Mg2ZrSnO6 in P4/mmm / HSE06@PBE / calculated direct gap Eg,dir: 2.351 eV
ordered Ge0.5Si0.5O2 in Cmmm, uniaxial strain ε = +1.2% along [001] / GW (G₀W₀@PBE) / calculated direct gap Eg,dir: 5.394 eV
Be3HgS2Te2 in R3m / PBEsol+D3(BJ) / calculated direct gap Eg,dir: 0.888 eV
w-BN in P63mc, +2% uniaxial strain along [1-100], other dimensions held / HSE06@PBE / calculated direct gap Eg,dir: 9.696 eV; vs expt.: BN (hexagonal (h-BN), P63/mmc): smallest direct gap = 6.4 eV (film, 300 K, photocurrent spectroscopy)